[DFT-r2SCAN] HfZr3O8 [P-4m2]: computed band gap Eg = 4.7 eV
[TPSS] In3PAsSb [Imm2], +1.5% (001) biaxial strain: computed band gap Eg = 0.0 eV
[DFT (LDA)] RuCo2NiSi8 [R3m]: computed band gap Eg = 0.0 eV
[GW (G0W0@PBE)] lithium metasilicate [Cmc21]: computed band gap Eg = 8.1 eV
[DFT-PBE] Zn2SeTe [R3m], -3% (0001) biaxial strain: computed band gap Eg = 0.4 eV; vs measured: unstrained ZnSe0.5Te0.5 (alloy, F-43m): band gap 2.3 eV
[LAK] SrCaHfSnO6 [F-43m]: computed band gap Eg = 4.8 eV
[DFT (LDA)] stishovite (SiO2) [P42/mnm], +1.2% shear strain between [100] and [001]: computed band gap Eg = 5.7 eV; vs measured: unstrained SiO2 (P42/mnm): optical gap 8.75 eV (single crystal, 290 K, optical absorption threshold)
[DFT-PBEsol] As3Sb [Pm], at 1 GPa: computed band gap Eg = 0.0 eV
[HSE06@PBE] Ge3Si3N8 [Pm]: computed band gap Eg = 4.4 eV
[DFT (LDA)] Ga2AlAs3 [Imm2]: computed band gap Eg = 0.7 eV
[HSE06@PBE] Sn3SiO8 [R-3], +3% (10-10) biaxial strain: computed band gap Eg = 1.9 eV
[DFT-HSE06] zinc-blende cadmium(II) oxide: computed band gap Eg = 1.0 eV; vs measured: CdO (Fm-3m): optical gap 2.3 eV
[DFT-PBEsol] cubic SrZrO3 [Pm-3m]: computed band gap Eg = 3.2 eV
[PBE+D3(BJ)] CaPb3I8, ultrathin sheet, +3% in-plane biaxial strain: computed band gap Eg = 2.6 eV
[DFT-r2SCAN] WMoO6, ultrathin sheet, +0.8% in-plane biaxial strain: computed band gap Eg = 1.9 eV
[PBEsol+D3] MgZnCl4 [C2/m], -1.6% (100) biaxial strain: computed band gap Eg = 4.8 eV
[GLLB-SC] delafossite CuRhO2 [R-3m], +1.6% uniaxial strain along [1-100], other dimensions held: computed band gap Eg = 1.6 eV; vs measured: unstrained CuRhO2 (3-layer polytype, R-3m): band gap 1.9 eV (powder, absorption edge in diffuse reflectance)
[DFT-PBE] wurtzite indium(III) phosphide, uniaxial strain ∥ [0001]: +4.5%, transverse dimensions constant (remark: doubtful: the gap is so narrow that the bands may be crossed or inverted): computed band gap Eg = 0.1 eV; vs measured: InP (P63mc): band gap 1.42 eV (nanostructure, 300 K, photoluminescence)
[PBE+rVV10L] HfGeTi2O8 [Pmm2], [010], [001] shear strain component = +1.5%: computed band gap Eg = 2.3 eV
[TPSS] Ga4PbSi [R3m], +2% [0001] uniaxial strain: computed band gap Eg = 0.0 eV
[HSE06@PBE] MgCdZn2O4 [P3m1], -1.5% biaxial strain in the (0001) plane, other dimensions held: computed band gap Eg = 1.8 eV
[HSE06@PBE] WMo3S7Te [P3m1]: computed band gap Eg = 0.9 eV
[HSE06@PBE] germanium oxide [I-4m2]: computed band gap Eg = 5.4 eV; vs measured: GeO2 (rutile, P42/mnm): band gap 4.68 eV
[DFT-PBEsol] antimony(III) fluoride [Fm-3m]: computed band gap Eg = 3.5 eV; vs measured: SbF3 (Ama2): optical gap 4.3 eV (UV-vis-NIR absorption edge)